Simulation summary

Calculations on Ni₁₆Fe₇B₆ (space group I4/mmm, No. 139) with r2SCAN yield a total magnetic moment per atom of 0.89 Bohr magnetons per atom.
With r2SCAN+rVV10, we obtain for the (011) surface of W3Te2Se4 (space group Cm) a surface energy per unit area of 0.87 J/m^2.
With r2SCAN, we obtain for Ta₂Hf₇C₆Te₃ (space group P6₃/mcm, No. 193) a shear elastic modulus of 114 GPa and a Young's modulus of elasticity of 282 GPa.
With HSEsol, we obtain for VTl₃O₄ (space group Imm2, No. 44) a volume per atom of 19.2 Å³ per atom.
With r2SCAN+U, we obtain for TiV9O25 (space group P-1) (remark: the magnetic order is undecided) a maximum on-site magnetic moment of 0.72 μB.
With r2SCAN, we obtain for TcYSi₃ (space group I4mm, No. 107) a ρ of 5.16 g/cm3, an energy relative to competing phases of 163 meV atom⁻¹, an atomisation energy per atom of 5.40 eV/atom and a DOS(E_F) of 0.35 per eV per atom.
With HSE06 with spin-orbit coupling, we obtain for BiLu₂LiO₆ (space group P2₁/c, No. 14) a difference between the direct and fundamental band gaps (HSE06+SOC) of 0.00 eV and a HSE06 energy gap without minus with spin-orbit interaction of -0.03 eV.
With r2SCAN, we obtain for CoKO₂ (space group P6₃/mmc, No. 194) a volume per atom of 11.0 Å³ per atom. Experimentally, CoKO2 (P4/nmm) has a volume of 14.36 Å³/atom (diffraction).
With r2SCAN, we obtain for the NbRuO₄ (103̄) surface (space group P2₁/c, No. 14) an E_vac − E_F of 5.13 eV.
Calculations on SnAlCuLiRbS₅ (space group P222₁, No. 17) with HSE06 yield a calculated E_g^dir of 2.69 eV, a ρ of 3.38 g/cm3 and an energy relative to competing phases of 41 meV atom⁻¹.
With r2SCAN+rVV10, we obtain for a neutral Al vacancy in GaAlSb2 (space group P-4m2) (Al-rich) a formation enthalpy of 2.75 eV.
Calculations on Sc₃CsO₅ (space group Pmmm, No. 47) with r2SCAN yield a volume per atom of 14.8 Å³ per atom.
Calculations on Hf3N4 (space group Fd-3m) with HSE06 yield a calculated electronic band gap of 1.93 eV. Experimentally, Hf3N4 (cubic Th3P4 type, I-43d) has a band gap of 1.8 eV (nearly direct; spectroscopy combined with theory, soft X-ray spectroscopy).
Calculations on the Pt₅Si₄ (011) surface (space group P2₁/m, No. 11) with r2SCAN yield an E_vac − E_F of 5.00 eV.
Calculations on the Sn₃Pb₅La₂ (001) surface (space group P4/mmm, No. 123) with the study of adsorption in HSE06 (starting from r2SCAN's structures) yield an E_ads(O) from HSE06 of 0.94 eV.
Calculations on the As₂S₉ (321) surface (space group I2₁3, No. 199) with r2SCAN+rVV10 (remark: perhaps lowered by a distortion) yield a surface energy per unit area of 0.11 J/m^2.
With r2SCAN, we obtain for Zr₃O₈S (space group P2₁/c, No. 14) a ΔH_f of -3.00 eV/atom.
Calculations on Al₃CoNbSc (space group P6₃mc, No. 186) with r2SCAN yield a total magnetic moment per atom of 0.48 Bohr magnetons per atom.
Calculations on the ZnBePo₂ (110) surface (space group I4̄2d, No. 122) with r2SCAN yield a surface energy per unit area of 0.28 J/m^2.
With HSE06, we obtain for Zr3Sn7O20 (space group P2/c) a total magnetic moment per atom of 0.00 Bohr magnetons per atom.
With r2SCAN, we obtain for Sc4C2SI (space group R-3m) a ρ of 4.41 g/cm3, an energy relative to competing phases of 12 meV atom⁻¹, an atomisation energy per atom of 5.67 eV/atom and a DOS(E_F) of 0.23 per eV per atom.
With r2SCAN, we obtain for Mg₂SrAs₂ (space group P3̄m1, No. 164) a volume per atom of 25.0 Å³ per atom.
Calculations on Ir₂Lu₂Sr₃Ba₃O₁₂ (space group R32, No. 155) with r2SCAN yield a ρ of 7.97 g/cm3, an energy relative to competing phases of 36 meV atom⁻¹ and an atomisation energy per atom of 5.81 eV/atom.
Calculations on Hg4Hf5N4 (space group P-6m2) with r2SCAN yield a calculated electronic band gap of 0.00 eV.